crystal  symmetry  system  functional  result  experiment
B3AlIn2N6  P31m, #157  -  DFT (PBEsol)  volume 10 Å³ per atom  -
Pt2GeSi  Pmn21, #31  -0.75% biaxial strain in the (010) plane  DFT (PBE)  lattice constant a 3.627 Å; lattice constant b 5.854 Å; lattice constant c 6.037 Å; density 12.72 g/cm³; mean distance to the nearest neighbour 2.485 Å; shortest distance from Ge to its first shell of neighbours 2.530 Å  -
BC8 Si  -  +1% biaxial strain in the (001) plane  PET-OMAD-S (machine-learned potential)  volume 18 Å³ per atom  unstrained Si (Ia-3): volume = 18.26 Å³/atom (diffraction)
Al3In2N5  R-3m, #166  -1.2% biaxial strain in the (0001) plane  DFT (PBE)  strain normal to the (0001) plane 0.396 %  -